{"formula": "HfTi2PtS8", "sg": "C2/m, monoclinic", "xc": "DFT (PBEsol)", "lowest zone-center optical phonon frequency (negative if imaginary) [cm-1]": -165.0}
{"formula": "AuSnSb", "sg": "P3m1, trigonal", "xc": "DFT (PBEsol)", "volume [Å3/atom]": 24.4}
{"formula": "CdZnGeSe4", "sg": "I-4, tetragonal", "case": "uniaxial strain ε = -1.2% along [100]", "xc": "DFT (r2SCAN)", "calculated Eg (direct) [eV]": 1.324}
{"formula": "ScCuCoGa", "sg": "F-43m, cubic", "xc": "DFT (r2SCAN)", "remark": "doubtful: a missing or small moment may come from starting with too little spin, or none", "lowest zone-center optical phonon frequency (negative if imaginary) [cm-1]": 126.0, "electron-phonon mass enhancement parameter λ": 0.567, "mean free path of electrons at room temperature [nm]": 3.154}
{"formula": "K3H2F", "sg": "Immm, orthorhombic", "case": "at a pressure of 1.5 GPa", "xc": "r2SCAN+D3(BJ)", "remark": "without LO-TO splitting", "maximum zone-center phonon frequency (no LO-TO splitting) [cm-1]": 777}
{"formula": "NaLiZnSe2", "sg": "P3m1, trigonal", "xc": "DFT (LDA)", "electron band mass [m0]": 0.13}
{"formula": "diamond cubic Sn", "xc": "MS-B86bl", "volume [Å3/atom]": 35.7, "experiment": "volume = 34.19 Å³/atom (diffraction)"}
{"formula": "W2CoNi", "sg": "Pmm2", "xc": "RPA@r2SCAN", "heat of formation [eV/atom]": 0.11}
{"formula": "Ca2V2O7", "sg": "C2/m", "xc": "hybrid DFT (HSE06)", "calculated Eg (direct) [eV]": 4.884, "experiment": "Ca2V2O7 (P-1): band gap = 2.67 eV (powder, UV-visible absorption edge)"}
{"formula": "AlSb", "sg": "P63/mmc, hexagonal", "case": "+2% (0001) biaxial strain", "xc": "DFT (r2SCAN)", "remark": "doubtful", "E(ε) − E(0) [meV per atom]": 3.480}
{"formula": "CsTlBr2", "sg": "R-3m", "xc": "PET-OMAD-S (machine-learned potential)", "C44 [GPa]": 12.20, "Hill-averaged Poisson ratio": 0.331, "longitudinal sound velocity vl (polycrystalline) [km/s]": 2.239, "polycrystalline shear wave velocity [km/s]": 1.126, "Debye temperature derived from elastic moduli [K]": 109.6}
{"formula": "RbAu3Si", "sg": "R3m", "xc": "DFT (LDA)", "heat of formation [eV/atom]": -0.23}